DFT results

compound	space group	system	method	result	experimental value
LuO3H3	P63, #173	-	r2SCAN+D4	decomposition energy ΔEd (compound minus competing phases) 27 meV per atom	-
zinc blende GeSi	-	-	r²SCAN	net magnetic moment μ 0.00 μB/atom	-
TiMgH6	R-3m, #166	-	GGA-PBE	net magnetic moment μ 0.00 μB/atom	-
Al2SmLa3	Pmc21, #26	-	GGA-PBEsol	ρ 6.07 g/cm3; DOS at EF 0.97 per eV per atom	-
NiRb2F4	I4/mmm, #139	transition: Néel	r2SCAN linear response, Monte Carlo	Néel point calculated by the linear-response method 111 K	Néel temperature 91 K
MgTlBi	Pnma	-	r2SCAN+rVV10	V/N 29.9 Å³/atom	-
OsLa2KO6	P21/c, #14	-	r²SCAN	net magnetic moment μ 0.00 μB/atom	-
AlGdBr	P-3m1, #164	-	r2SCAN+rVV10	max. atomic moment 7.12 Bohr magnetons; saturation magnetic polarisation Js 0.00 T; Fermi-level spin polarization magnitude 0.0 %; FM stabilisation energy against the most favourable competing order -4 meV per magnetic atom	-
Nb2CAs MAX phase	P63/mmc	-	r²SCAN	ρ 7.88 g/cm3; decomposition energy ΔEd (compound minus competing phases) -6 meV per atom; crystal binding energy relative to isolated atoms 6.59 eV/atom; DOS at EF 0.33 per eV per atom	density 8.025 g/cm³ (theoretical density from lattice parameters)
CuOsO3	C2/m	-	r²SCAN	ρ 7.17 g/cm3; decomposition energy ΔEd (compound minus competing phases) 146 meV per atom; crystal binding energy relative to isolated atoms 4.91 eV/atom	-
GdLi3F6	P21/m, #11	-	r2SCAN+rVV10	ΔHf -3.63 eV/atom	-
VFeO3	P-1, #2	-	r2SCAN+U	ΔHf -2.09 eV/atom	-
MnSr2Ge2O7 melilite	-	-	r²SCAN	max. atomic moment 3.98 Bohr magnetons; saturation magnetic polarisation Js 0.00 T; FM stabilisation energy against the most favourable competing order -4 meV per magnetic atom	ordered moment 3.99 μB (for Mn, 2.5 K, neutron powder diffraction)
BiCs3	Fm-3m, #225	-	HSE06 with spin-orbit coupling	Eg^dir − Eg (HSE06+SOC) 0.44 eV	-
O3-CrLiO2	-	-	r2SCANh	ΔHf -2.49 eV/atom	-
Sn4Co3Ta4	P-43m, #215	NM calculation	r²SCAN	ΔHf -0.06 eV/atom	-